Task: estimate the DFT (r2SCAN) result for PtCu2Al [P4/mmm, No. 123].
Answer: resistivity at 300 K 9.6 μΩ cm

Task: estimate the PET-OMat-S (machine-learned potential) result for Co2NiAl3 [C2/m, No. 12].
Answer: volume 12.2 Å³/atom

Q: What does DFT (r2SCAN) give for chalcopyrite ZnSnN2 [I-42d] (+2% uniaxial strain along [001])?
A: The energy relative to the unstrained cell is 1.983 meV/atom and the uniaxial stress, positive in tension is 2.436 GPa.

Task: estimate the DFT (r2SCAN) result for Mg2Si2AsP3 [C2].
Answer: electron effective mass 0.35 m_e

Task: estimate the MACE-MPA-0 (machine-learned potential) result for CrAs2 [P63/mmc, No. 194] (remark: doubtful: it relaxed to a cell whose proportions differ from the given one's by over 8%).
Answer: lowest optical phonon at the zone centre (negative if imaginary) 31.67 cm⁻¹

Measurements on K3Cu3P2 (R-3m) find a volume of 23.53 Å³/atom (diffraction).
Q: What does DFT (PBEsol) give for K3Cu3P2 [R-3m, No. 166]?
A: The volume is 22.4 Å³/atom.

Task: estimate the DFT (PBEsol) result for In4SnO8 [C2/m].
Answer: lowest optical phonon at the zone centre (negative if imaginary) 61.43 cm⁻¹

Task: estimate the DFT (PBEsol) result for ordered ZnSe0.8Te0.2 [C2/m, No. 12].
Answer: volume 19.3 Å³/atom

Q: What does DFT (r2SCAN) give for In5N2PAs2 [R3m, No. 160] (biaxially strained by +0.8% in the (0001) plane)?
A: The lattice constant a is 3.992 Å, the lattice constant c is 49.10 Å, the density is 5.756 g/cm³, the mean distance to the nearest neighbour is 2.370 Å, the shortest distance from As to its first shell of neighbours is 2.554 Å and the longest distance from As to its first shell of neighbours is 2.654 Å.

Q: What does DFT (r2SCAN) give for ordered MgS0.6Se0.4 [Cm, No. 8]?
A: The shortest distance from Mg to its first shell of neighbours is 2.449 Å and the longest distance from Mg to its first shell of neighbours is 2.572 Å.

Task: estimate the DFT (r2SCAN) result for Na3AuS2 [R-3c, No. 167].
Answer: static dielectric constant 7.3

Task: estimate the hybrid DFT (HSE06) result for Sr2TiSnO6 [C2/m, No. 12].
Answer: lattice constant a 9.702 Å, lattice constant b 5.608 Å, lattice constant c 5.634 Å, density 5.821 g/cm³, mean distance to the nearest neighbour 2.079 Å and β of the conventional cell 125.4 °

Q: What does WC give for BaLuO6I [P312, No. 149]?
A: The computed band gap is 1.42 eV.

Q: What does hybrid DFT (HSE06) give for In2SbAlAs4 [R3m, No. 160]?
A: The formation energy is -0.15 eV/atom.

Q: What does DFT-LDA give for MoS3 [Imma] (remark: without LO-TO splitting)?
A: The highest zone-center phonon is 483 cm-1.

Q: What does PBEsol+SOC give for Sc2NbZn [P4/mmm, No. 123] (biaxially strained by -3.6% in the (100) plane)?
A: The computed band gap is 0.00 eV.